Simulation summary

MoO2 (molybdenum dioxide) (space group I4_1/amd) by r²SCAN+D3(BJ) → formation enthalpy -1.92 eV per atom; vs measured: MoO2 (P21/c): formation enthalpy -140 kcal/mol (298 K)
tetragonal perovskite PbVO3, alternating spin-up and spin-down (100) planes by DFT-r2SCAN → maximum local spin moment 0.977 Bohr magnetons
ScNbN2I2 (space group P-6m2), uniaxial strain ∥ [0001]: -1.5% by PBE+D3(BJ) → lattice constant a 3.553 Å, lattice parameter c 10.52 Å, mass density 6.058 g/cc, mean distance to the closest neighbouring atom 2.273 Å, minimum first-shell distance around I 2.844 Å, longest I–X distance (X = first-shell neighbor) 2.844 Å
Ga3PAs2 (space group Cm), Cm atomic arrangement by DFT-r2SCAN → lattice constant a 6.849 Å, length of lattice vector b 11.86 Å, lattice parameter c 6.850 Å, mass density 4.937 g/cc, mean distance to the closest neighbouring atom 2.398 Å, angle β between the conventional lattice vectors a and c 109.5 degrees
PbFePO5 (space group C2/m) by DFT-r2SCAN → maximum local spin moment 4.090 Bohr magnetons
delafossite LuAgO2 (space group R-3m), uniaxial strain ∥ [11-20]: +1.5% by DFT-PBEsol → lattice parameter c 18.44 Å, mass density 8.414 g/cc, mean distance to the closest neighbouring atom 2.085 Å, minimum first-shell distance around Lu 2.219 Å, longest Lu–X distance (X = first-shell neighbor) 2.231 Å, average lateral strain -0.342 %; vs measured: unstrained LuAgO2 (R-3m): a = 3.409, c = 18.588 Å (powder XRD)
CoNiAl3 (space group R3m), -3% isotropic strain within the (0001) plane by DFT-PBEsol → lattice strain perpendicular to the (0001) planes 3.323 %
GeSi5N8 (space group Pm) by DFT-PBE (remark: doubtful) → formation enthalpy -0.91 eV per atom